crystal & space group & system & measured & method & result \\
\hline
CsTl₂LuF₆ & #7 & - & - & DFT (PBE) & volume 22.4 Å³/atom \\
Nb3As & Pm-3n & no spin & Nb3As (P42/n): volume 17.22 Å³/atom (diffraction) & r2SCAN meta-GGA & volume 16.8 Å³/atom \\
RbPdCrF₆ & #62 & - & - & r2SCAN+U & largest atomic moment 2.38 μB; magnetisation 0.09 T; lead of parallel spins over the best other order -33 meV per magnetic atom \\
FePtF₆ & #2 & - & - & r2SCAN meta-GGA & volume 12.8 Å³/atom \\
Rb₂PbZnF₆ & #225 & - & - & HSE06 hybrid DFT & formation energy -2.60 eV/atom \\
cubic BaF2 & Fm-3m & - & - & PBEsol ΔSCF & Stokes shift of Ce³⁺ 0.10 eV; depth of Ce³⁺'s 5d level below the conduction band 0.66 eV \\
Zr₈Fe₃Sb & #89 & - & - & DFT (PBE) & volume 20.0 Å³/atom \\
Ta₂W₂O₁₁ & #166 & - & - & DFT (PBE) & volume 16.7 Å³/atom \\
Zr2Pd2Sn & P42/mnm & - & - & r2SCAN meta-GGA & volume 19.2 Å³/atom \\
Bi₂Ir₃AsS₃ & #5 & - & - & r2SCAN+D4 & formation energy -0.28 eV/atom \\
LaAuOSe & Cmme & - & - & PBEsol, harmonic & lowest optical phonon at Γ (negative if imaginary) by PBEsol 34 cm⁻¹; highest phonon at Γ without the LO shift by PBEsol 420 cm⁻¹; lowest phonon among the waves that double the cell (negative if imaginary) by PBEsol 21 cm⁻¹; most imaginary phonon (negative, or 0 if there is none) by PBEsol 0 cm⁻¹; top of the phonon spectrum by PBEsol 508 cm⁻¹; mean phonon frequency by PBEsol 176 cm⁻¹ \\
YPt2Pb & P63/mmc & compare: mixture & - & DFT (PBEsol) & volume in PBEsol 20.56 Å³ per atom; formation energy in PBEsol -0.767 eV per atom \\
NaSbSe₂ & #9 & - & NaSbSe2 (Fm-3m): band gap 1.3 eV (298 K, approximate) & G0W0 with spin-orbit coupling & calculated band gap 1.36 eV \\
La₂OsI₂ & #166 & - & - & DFT (PBE) & formation energy -0.79 eV/atom \\
Fe₂Ni₃S₂ & #166 & - & - & DFT (PBEsol) & density 6.61 g/cm³; states at Fermi level 1.06 per eV per atom \\
K₂MnPdF₆ & #83 & transition: Néel & - & PBE force theorem, mean field & mean-field Néel temperature by the force theorem 734 K \\
MgSnTeO₆ & #149 & - & - & r2SCAN meta-GGA & density 5.76 g/cm³; energy above competing phases 73 meV/atom; cohesive energy 4.45 eV/atom \\
V₄HO₅ & #13 & - & - & r2SCAN+U & net magnetic moment 0.00 μB/atom \\
Pb2Mn3(HPO4)2(PO4)2 & P21/c & - & - & r2SCAN meta-GGA & net magnetic moment 0.00 μB/atom \\
AgNiF₃ & #167 & - & - & r2SCAN+U & density 6.10 g/cm³; energy above competing phases -6 meV/atom \\
CaCuP & P63/mmc & - & - & r2SCAN+rVV10 & volume 18.1 Å³/atom \\
BiB₂O₃F₃ & #146 & - & - & HSE06 hybrid DFT & calculated least direct gap 6.84 eV; density 5.51 g/cm³; energy above competing phases 61 meV/atom \\
Ge₂RuI₆ & #12 & - & - & r2SCAN meta-GGA & electronic permittivity by r2SCAN 6.96 \\
Ag₂MnHfSe₄ & #121 & - & - & DFT (PBE) & density 5.83 g/cm³; energy above competing phases 138 meV/atom; cohesive energy 3.78 eV/atom \\
CeMoO₃ & #62 & - & - & r2SCAN+U & spin polarisation of a current along its best direction 0.0 %; largest altermagnetic splitting 0.00 eV; mean altermagnetic splitting 0.000 eV; lead of the best altermagnetic order over the best other 0.0 meV per magnetic atom \\
CrF₂ & #136 & - & - & r2SCAN meta-GGA & calculated least direct gap 1.61 eV \\
LiMn₂BO₆ & #43 & - & - & r2SCAN+U & formation energy -2.04 eV/atom \\
Ag₂LaLuS₄ & #7 & - & - & r2SCAN meta-GGA & density 5.76 g/cm³; cohesive energy 4.77 eV/atom \\
Rb2InGaH4 & Pmma & gap: HSE06, wavelength: 589, thickness: 500 & - & an independent-particle absorption spectrum (r2SCAN, shifted to HSE06's gap) & calculated height of the onset of absorption above the band gap 0.48 eV; refractive index at 589 nm 2.50; birefringence at 589 nm 1.441 \\
SbAsF₈ & #11 & - & - & r2SCAN+D4 & net magnetic moment 0.00 μB/atom \\
CrNi₇C & #216 & - & - & DFT (PBE) & density 8.17 g/cm³; energy above competing phases 95 meV/atom; cohesive energy 4.96 eV/atom; states at Fermi level 1.03 per eV per atom \\
NaCaSb & #216 & - & - & r2SCAN with spin-orbit coupling & spin splitting at the valence edge in r2SCAN 0.000 meV; spin splitting at the conduction edge in r2SCAN 0.000 meV; Rashba coefficient of the conduction edge in r2SCAN 0.00 eV Å; valley splitting of the valence edge in r2SCAN 0.000 meV \\